According to r2SCAN+rVV10, LuCoBN (space group P4/nmm) has a formation energy of -1.2 eV/atom. In the lab, AgInS2 (R-3m) shows a volume of 19.76 Å³/atom (diffraction). At the r2SCAN-L level, AgInS2 (silver indium disulfide) (space group P3m1) shows a volume of 22 Å³/atom. According to r2SCAN+SOC, Mo3 Nb2 Ta1 (space group Cmmm) has a volume of 17 Å³/atom. At the HSE06 level, Ti6Nb2VZn3 (space group Cmmm) (-2.4% biaxial strain in the (001) plane) shows a calculated band gap of 0.0 eV. At the HSE06 level, TaNbCu3Al3 (space group P4mm) (-1.5% biaxial strain in the (001) plane) shows a volume of 15 Å³/atom. At the r2SCAN level, C1 Co2 Ru1 Sc1 (space group P4/mmm) (+2% isotropic strain within the (001) plane) shows a volume of 12 Å³/atom. According to r2SCAN, Cs1 Te2 Y1 (space group R3m) has an electron effective mass of 0.52 m_e. At the r2SCAN+D3(BJ) level, CH4 (space group I-43m) (remark: doubtful: two programs disagree under rev-vdW-DF2) shows a calculated smallest direct gap of 8.561 eV. Experiment gives unstrained MgMoN2 (P63/mmc) a volume of 9.68 Å³/atom (298 K, diffraction). According to PBEsol, layered hexagonal MgMoN2 (under uniaxial strain of -2% in the [0001] direction) has a volume of 9 Å³/atom. According to PET-OMat-S (machine-learned potential), Al1 Co2 Mn1 (space group Fm-3m) (remark: without LO-TO splitting) has a highest zone-center phonon of 347 cm-1. At the PET-OMat-S (machine-learned potential) level, ordered Hf1.5Zr0.5Sn (space group P-4m2) (-0.5% isotropic strain within the (001) plane) shows a volume of 23 Å³/atom. At the PBEsol level, Cu3 O2 Tl1 (space group P2) (remark: without LO-TO splitting) shows a highest zone-center phonon of 719 cm-1.